Measurements on unstrained Li2GeO3 (Cmc21) find a volume of 10.66 Å³/atom (diffraction). PET-MAD-S 1.6 (machine-learned potential) gives orthorhombic Li₂GeO₃ [No. 36] (-0.8% biaxial strain parallel to (001)) a volume of 10.4 Å³ per atom.

In the lab, unstrained FeGa3 (P42/mnm) shows a volume of 16.12 Å³/atom (diffraction). PET-MAD-S 1.6+D3(BJ) (machine-learned potential) gives tetragonal FeGa₃ intermetallic [No. 136] (+3% biaxial strain parallel to (001)) a volume of 15.7 Å³ per atom.

DFT-PBEsol gives tetragonal MgZnTe₂ (magnesium zinc telluride) [No. 115] a frequency of the lowest Γ-point optical mode (negative values denote imaginary frequencies) of 52.88 cm⁻¹, an average high-frequency dielectric constant of 7.161 and a mean long-wavelength refractive index of 2.676.

DFT-PBE gives trigonal Y₂AlN₃ (yttrium aluminum nitride) [No. 164] (at a pressure of 8 GPa) a volume of 12.1 Å³ per atom.

DFT-HSE06 predicts that orthorhombic PbSnO₂ (lead tin oxide) [No. 36] (at a pressure of 3 GPa) has a calculated band gap Eg of 2.09 eV.

Measurements on unstrained NaCrSe2 (R-3m) find an ordered moment of 2.3 μB (for Cr, neutron diffraction). PBE+U predicts that rhombohedral NaCrSe₂ (sodium chromium selenide) [No. 166] (+2% biaxial strain parallel to (0001)) has a maximum site-projected spin moment of 3.366 μ_B.

PET-MAD-S 1.6 (machine-learned potential) gives tetragonal AgCuIn₂S₄ (silver copper indium sulfide) [No. 82] an E_f of -0.62 eV atom⁻¹.

DFT-r2SCAN gives HfZrO4 [Pc] (-1.5% biaxial strain in the (001) plane, other dimensions held) a mean nearest-neighbour (NN) spacing of 2.047 Å, a shortest O nearest-neighbour distance of 2.008 Å and a distance from O to its farthest first-shell neighbor of 2.240 Å.

DFT-r2SCAN gives SnGeO4 [I-4m2] (+2.4% uniaxial strain along [001]) a calculated band gap Eg of 1.86 eV.

DFT-PBE gives rhombohedral SnGeSe₂ [No. 166] (-1.2% biaxial strain parallel to (0001)) a relative change in the (0001) interplanar spacing of 1.086 %.

DFT (LDA) predicts that monoclinic Zr₂Se₃S [No. 8] (-0.5% biaxial strain parallel to (100)) has an E_strain of 0.538 meV per atom and a direction-averaged in-plane stress σip (positive for tension) of -0.766 GPa.

As measured, Sr2OI2 (Ibam) has a volume of 31.09 Å³/atom (173 K, diffraction). DFT-PBEsol predicts that orthorhombic Sr₂OI₂ [No. 65] has a volume of 29.8 Å³ per atom.